Compound, Symmetry, System, Method, Remark, Result, measured
orthorhombic CoIrGe2, No. 31, "+2% [010] uniaxial strain, lateral dimensions fixed", r2SCAN, -, "density of states within about 0.2 eV of the Fermi level 0.696 states/eV per atom; energy relative to the unstrained cell 5.723 meV/atom; uniaxial stress, positive in tension 6.169 GPa", -
tetragonal Ta2W2Mo, No. 107, -, HISS+SOC, -, computed band gap 0.00 eV, -
monoclinic K2CdSnS4, No. 5, +1.6% strain applied along the [010] axis, SevenNet-l3i5 (machine-learned potential), -, "energy relative to the unstrained cell 0.232 meV/atom; uniaxial stress, positive in tension 0.159 GPa", -
tetragonal CaCo2SiPb, No. 107, -, HSE06, -, formation energy -0.04 eV per atom, -
tetragonal W3Al4, No. 139, at the lattice parameters of W3Si4, HSE06, -, computed band gap 0.00 eV, -
tetragonal SrCoSi, No. 129, -, PBEsol, -, formation energy -0.52 eV per atom, -
wurtzite MgTe, P63mc, -, r²SCAN+D3(BJ)-ATM, -, static dielectric constant 7.2, "static permittivity = 6.1 (β, wurtzite)"
triclinic KB3S5, No. 1, "+2.4% [010] uniaxial strain, lateral dimensions fixed", DD-PBE0, -, computed smallest direct gap 4.489 eV, -
monoclinic Mg2TaN3, No. 12, -, HSE06, doubtful: it includes the strain energy of another functional's geometry, energy relative to the C2/c structure -5.67 meV/atom, -
monoclinic RbKS5, No. 8, at the lattice parameters of RbKSe5, LC-ωPBE, -, computed smallest direct gap 7.352 eV, -
cubic BeZn3S4, No. 215, -, PBEsol, -, volume 17.9 Å³ per atom, -
monoclinic Zr2PdSi2, No. 12, -, HSE06, -, volume 16.9 Å³ per atom, -
In5AsSb4, Cm, -, r2SCAN, without LO-TO splitting, highest zone-center phonon frequency 204 cm⁻¹, -
triclinic Ba4Cd, No. 2, -, HISS, -, volume 55.5 Å³ per atom, -
tetragonal FeCoSn4, No. 97, -, PBEsol+SOC, -, net magnetic moment 0.34 μB per atom, -
orthorhombic Al2In, No. 59, -, mBEEF, -, formation energy 0.13 eV per atom, -
tetragonal BaSr3Zn2, No. 99, "+2% [001] uniaxial strain, lateral dimensions fixed", v2-sregTM, -, density of states within about 0.2 eV of the Fermi level 0.886 states/eV per atom, -
CaCuAs, P63/mmc, -, MS0, -, volume 20.0 Å³ per atom, -
orthorhombic Ca2Y2AgAuTe6, No. 38, -, PBEsol, doubtful, mean electronic relative permittivity 11.40; long-wavelength refractive index (mean over directions) 3.377, -
tetragonal ZrCuSi2, No. 129, at the lattice parameters of ZrCuGe2, r2SCAN, -, mean distance to the nearest neighbour 2.585 Å; mean distance from the Si site to its first shell of neighbours 2.657 Å, -
NiTi, P21/m, -, r2SCAN, -, lowest optical phonon at the zone centre (negative if imaginary) 154.9 cm⁻¹, -
SnS, I4/m, -, RS-DDH, -, computed band gap 1.16 eV, "SnS (Pnma): band gap = 1.01 eV (powder, diffuse reflectance spectroscopy)"
tetragonal Ta2NbAu, No. 123, -, TM, -, density of states within about 0.2 eV of the Fermi level 0.896 states/eV per atom; mean Fermi velocity 3.708 10⁵ m/s, -
NaBaAgSnTe3S, P1, -, r2SCAN, -, mean electron effective mass 0.52 electron masses, -
tetragonal WCu2, No. 139, at the lattice parameters of TaCu2, PBEsol, -, computed band gap 0.00 eV, -
monoclinic SnHfTa2S8, No. 10, -, rVV10, -, volume 22.0 Å³ per atom, -
Ta5Cu, Cmmm, -, EAM (force field), without LO-TO splitting, highest zone-center phonon frequency 176 cm⁻¹, -
CsKSn2O3, C2, -, HSE06, -, computed band gap 2.13 eV, -
trigonal BaScMg2In2, No. 164, -, optB86b-vdW, -, density of states within about 0.2 eV of the Fermi level 0.673 states/eV per atom, -
CuAu-ordered AlGaN2, No. 115, "SL with (m, n) = (1, 1)", evGW0@r²SCAN, -, computed band gap 4.66 eV, -
tetragonal CdSnSb2, No. 122, -, LDA, -, formation energy 0.01 eV per atom, -
orthorhombic Ca2ZrO4, No. 55, -, SevenNet-l3i5 (machine-learned potential), -, shear modulus (Hill average) 61.87 GPa; Young's modulus (Hill average) 158.7 GPa; Poisson's ratio (Hill average) 0.282; longitudinal speed of sound in a polycrystal 7.068 km/s; transverse speed of sound in a polycrystal 3.893 km/s; elastic Debye temperature 540.2 K, -